Compound & Space group & System & Theory & Atomic volume [Å3/atom] & observed \\
\hline
elemental rubidium (Rb) & #229 & under 1.5 GPa & AM05 & 67 & Rb (Im-3m) at ambient pressure: volume = 88.23 Å³/atom (77 K, diffraction) \\